First-principles data

trigonal Hf12Ga4Sn5B12 (space group P31m, trigonal) was studied in r²SCAN, where its shear modulus G equals 106 GPa and its modulus of elasticity equals 258 GPa.

triclinic AgSc15O16(SeO3)8 (space group P1, triclinic) was studied in r²SCAN, where its shear modulus G equals 50 GPa.

Within r²SCAN, cubic LiZr3Zn2N (space group Fd-3m, cubic) is found to have a shear modulus G of 68 GPa and a modulus of elasticity of 171 GPa.

orthorhombic BaAu2SnS4 (space group I222, orthorhombic) was studied in r²SCAN, where its shear modulus G equals 10 GPa and its modulus of elasticity equals 28 GPa.

Within r²SCAN, hexagonal AlTa4S8 (space group P63/mmc, hexagonal) is found to have a shear modulus G of 65 GPa and a modulus of elasticity of 158 GPa.

tetragonal Hf6Pd4Pt4Al3Sn3 (space group P-4m2, tetragonal) was studied in r²SCAN, where its shear modulus G equals 52 GPa and its modulus of elasticity equals 140 GPa.

hexagonal vanadium disilicide was studied in r²SCAN, where its shear modulus G equals 163 GPa and its modulus of elasticity equals 379 GPa. Experiment gives it a shear modulus of 147.9 GPa (single crystal, Hill average of measured single-crystal elastic constants) and a Young's modulus of 342.6 GPa (single crystal, Hill average of measured single-crystal elastic constants).

rhombohedral Ti3Au3C2 (space group R-3m, rhombohedral) was studied in r²SCAN, where its shear modulus G equals 73 GPa and its modulus of elasticity equals 193 GPa.

cubic Co3CdN (space group Pm-3m, cubic) was studied in r²SCAN, where its shear modulus G equals 96 GPa and its modulus of elasticity equals 247 GPa.

orthorhombic Zr6CuAu2 (space group Fmmm, orthorhombic) was studied in PBEsol, where its shear modulus G equals 45 GPa and its modulus of elasticity equals 120 GPa.

Co-talc (Co3Si4O10(OH)2) (space group P-1, triclinic) was studied in r2SCAN+U+rVV10, where its shear modulus G equals 27 GPa and its modulus of elasticity equals 71 GPa.

Within r2SCAN+rVV10, hexagonal Ta2CSeS (space group P63mc, hexagonal) is found to have a shear modulus G of 49 GPa and a modulus of elasticity of 122 GPa.

monoclinic TiV2MoO10 (space group P21, monoclinic) was studied in r2SCAN+U, where its shear modulus G equals 38 GPa and its modulus of elasticity equals 86 GPa.

Within r2SCAN+rVV10, hexagonal CaTe (calcium telluride) (space group P63/mmc, hexagonal) is found to have a shear modulus G of 7 GPa and a modulus of elasticity of 21 GPa.

Within r²SCAN, orthorhombic Sc5PS4 (space group Immm, orthorhombic) is found to have a shear modulus G of 62 GPa and a modulus of elasticity of 156 GPa.

Within PBEsol, trigonal Hf3GaB3Sb2 (space group P321, trigonal) is found to have a shear modulus G of 48 GPa and a modulus of elasticity of 124 GPa.

rhombohedral BaCo2(AsO4)2 (BCAO) (space group R-3, rhombohedral) was studied in r2SCAN+U, where its shear modulus G equals 41 GPa and its modulus of elasticity equals 102 GPa.

Within r²SCAN, monoclinic MoIr2 (space group P21/m, monoclinic) is found to have a shear modulus G of 208 GPa and a modulus of elasticity of 522 GPa.

Within r²SCAN, tetragonal TiNi5Pb2 (space group I4/mmm, tetragonal) is found to have a shear modulus G of 15 GPa and a modulus of elasticity of 41 GPa.

Within r²SCAN, cubic Cd2Rh2O7 (space group Fd-3m, cubic) is found to have a shear modulus G of 83 GPa and a modulus of elasticity of 215 GPa.

hexagonal Co2Zr9S6 (space group P-62m, hexagonal) was studied in r²SCAN, where its shear modulus G equals 48 GPa and its modulus of elasticity equals 120 GPa.

kyawthuite (bismuth antimonate) (space group C2/c, monoclinic) was studied in r2SCAN+rVV10, where its shear modulus G equals 70 GPa and its modulus of elasticity equals 173 GPa.

Within r2SCAN+rVV10, trigonal LiP3 (space group P3112, trigonal) is found to have a shear modulus G of 15 GPa and a modulus of elasticity of 38 GPa.

hexagonal Hf2In (space group P63/mmc, hexagonal) was studied in r²SCAN, where its shear modulus G equals 54 GPa and its modulus of elasticity equals 138 GPa.